Calculated properties

## SiSe2 (space group P-4m2)
PET-OMat-S+D3(BJ) (machine-learned potential) results
volume: 24.1 Å³ per atom
lab value: SiSe2 (Ibam): volume = 28.25 Å³/atom (diffraction)

## Zr2N2Se (space group P63/mmc), Ge substituting for N, 1 in 16
r²SCAN results
total spin moment per cell: 0.993 Bohr magnetons
largest single-site spin moment (m_max): 0.190 Bohr magnetons

## F8Ge2Zr (space group C2/m)
rev-vdW-DF2 results
remark: doubtful
effective mass of electrons: 1.34 m₀

## Be3SSe2 (space group C2/m)
HSE06+D3 results
calculated band-gap energy: 4.05 eV

## Mg3Y3CuSi2 (space group P-62m)
r²SCAN results
N(E) within ~0.4 eV of EF: 0.327 states/eV per atom

## S5Se2Sn3TaTe (space group Pm)
LDA results
remark: doubtful: it includes the strain energy of another functional's geometry
ΔH_mix relative to TaSn3S6Se2 (Pm) and TaSn3Te6Se2 (Pm): 22.53 meV per atom

## AuGa3Mg3Pd2 (space group P-62m), indium replacing magnesium, 1 out of 9
WC results
remark: doubtful: it includes the strain energy of another functional's geometry
substitution energy: 0.50 eV

## Ba2O9V3 (space group P21), rhodium replacing vanadium (site 2 of 3), 1 out of 6
SOGGA11-X results
calculated maximum gap around the Fermi energy: 4.999 eV
calculated gap between the highest occupied and lowest unoccupied levels: 4.999 eV
total spin moment per cell: 2 Bohr magnetons
largest single-site spin moment (m_max): 1.011 Bohr magnetons

## Heusler MgNi2Sb
rVV10 results
N(E) within ~0.2 eV of EF: 0.421 states/eV per atom
average vF: 6.324 10⁵ m/s

## As3Rh6SbSr (space group P-6m2), neutral arsenic-on-rhodium antisite defect (4-fold site), 33-atom supercell, referenced to the pure elements
r2SCAN+SOC results
remark: doubtful: it includes the strain energy of another functional's geometry
formation enthalpy: 2.57 eV

## ordered Cd0.25Zn0.75S(11-20) surface (space group R3m), t_film = 9.6 Å
HISS results
remark: doubtful: it includes the strain energy of another functional's geometry
E_surf: 0.43 J m⁻²

## AlMg2Zn2(100) surface (space group P4/mbm), t_film = 9.9 Å
HSEsol results
N(E) within ~0.2 eV of EF: 0.351 states/eV per atom